r²SCAN predicts that the (110) surface of TaCo2B2 (space group I4/mmm) (no spin) has a surface formation energy of 3.4 J/m2.
r²SCAN predicts that ScWB4 (space group Immm, no. 71) has a shear modulus of 231 GPa and a Young modulus of 540 GPa.
r2SCAN+U predicts that Ba2Ru7O18 (space group P-1, no. 2) has a D_calc of 6.43 g/cm^3 and an energy relative to the most stable decomposition products of 14 meV/atom.
r²SCAN predicts that α-quartz SiO2 (space group P3_221, no. 154) has a calculated E_g (direct) of 6.89 eV. In the lab, SiO2 (P42/mnm) shows an optical gap of 8.75 eV (single crystal, 290 K, optical absorption threshold).
r²SCAN predicts that Mn5Ge (space group Cmmm, no. 65) has a lowest antisite pair formation energy of 0.72 eV.
r²SCAN gives Ta6CN2(2-1-12) (space group P-31m, no. 162) a surface formation energy of 3.1 J/m2.
r²SCAN gives NiAs-type IrSn(11-20) a surface formation energy of 1.6 J/m2.
r²SCAN gives Sr3Ag4Sn4 (space group Immm, no. 71) a D_calc of 6.36 g/cm^3, an energy relative to the most stable decomposition products of 30 meV/atom, an E_coh of 3.18 eV per atom and a DOS(E_F) of 0.40 per eV per atom.
r²SCAN gives Ga3AlN4 (space group Pm, no. 6) an enthalpy of formation of -0.9 eV per atom.
r²SCAN predicts that Ca12RuV7O32 (space group P1, no. 1) has a D_calc of 3.64 g/cm^3, an energy relative to the most stable decomposition products of 14 meV/atom and an E_coh of 5.93 eV per atom.
r²SCAN gives the (11-20) surface of Mg2OsCu3 (space group R-3m) a work function φ of 4.4 eV.
r²SCAN predicts that Nb4W5 (space group I4/mmm, no. 139) has a compression modulus of 251 GPa.
GGA-PBEsol gives CoCu47Sn16 (space group Cm, no. 8) a magnetic moment per atom of 0.0 μ_B/atom.
r²SCAN predicts that Zn2SiTe4 (space group I-42m, no. 121) has a volume per atom of 31 Å³/atom.
r2SCAN+rVV10 predicts that Y3Pt2Ga9 (space group Immm, no. 71) has an enthalpy of formation of -0.8 eV per atom.
a search for surface states (r2SCAN+rVV10) predicts that AgCuZnSnSe4 (space group I-4) (remark: a learned potential puts a cut that couldn't be used 0.18 J/m² lower) has a calculated extent of unoccupied surface states into the band gap of 0.00 eV, a calculated intrusion of filled surface bands into the bulk gap of 0.00 eV and a calculated energy range of the band gap covered by surface states of 0.00 eV.
r²SCAN gives Ti4Rh4SnSb3 (space group P-43m, no. 215) a shear modulus of 47 GPa and a Young modulus of 128 GPa.
r²SCAN gives ZrNiBC(110) (space group P4/nmm, no. 129) (without spin polarization) a surface formation energy of 2.0 J/m2.
r²SCAN gives Si2Se (space group Cmcm, no. 63) a D_calc of 3.17 g/cm^3, an energy relative to the most stable decomposition products of 56 meV/atom and an E_coh of 4.16 eV per atom.
r2SCAN+U predicts that Sr3CdV12O32 (space group C2/m, no. 12) has an enthalpy of formation of -2.5 eV per atom.
r2SCAN+rVV10 predicts that triclinic WO3 (space group P-1) has a compression modulus of 48 GPa. As measured, WO3 (P21/c) has a bulk modulus of 27 GPa.
r2SCAN+D4 gives Pt3GeC32S16F48 (space group P-1, no. 2) an enthalpy of formation of -1.1 eV per atom.
the study of doping limits (r2SCAN, against HSE06's band edges) predicts that Li2HfO3 (space group Cmmm) has an upper limit of the Fermi level under n-type doping, measured down from the CBM of 0.17 eV.
r2SCAN, against HSE06's band edges predicts that interstitial Al in BeZnGe2As4 (space group I-42m) has a depth of the deepest CTL from the closest band edge of 0.14 eV.
r²SCAN predicts that K2TeO3 (space group P-3) has an enthalpy of formation of -1.7 eV per atom.
HSE06 gives Sn3TeSe2 (space group P-3m1, no. 164) (remark: without spin-orbit coupling) a calculated energy gap of 0.0 eV.
HSE06 predicts that Cu2CdSiTeSe3 (space group Cm) has a calculated E_g (direct) of 1.42 eV.
r²SCAN predicts that Pd4GeSi (space group Pnma, no. 62) has an enthalpy of formation of -0.6 eV per atom.
GGA-PBEsol predicts that CrP4 (space group C2/c) has an enthalpy of formation of -0.4 eV per atom.
r2SCAN+rVV10 gives Ca2Nb2O7 (space group Fd-3m) an enthalpy of formation of -3.2 eV per atom. Measurements on Ca2Nb2O7 (P21) find a formation enthalpy of -3346 kJ/mol (298.15 K).
r²SCAN predicts that β-MgMoO4(110) has a VBM depth below vacuum of 7.2 eV.
r²SCAN predicts that Sc4GeTe3(201) (space group Cmmm, no. 65) has a surface formation energy of 0.5 J/m2.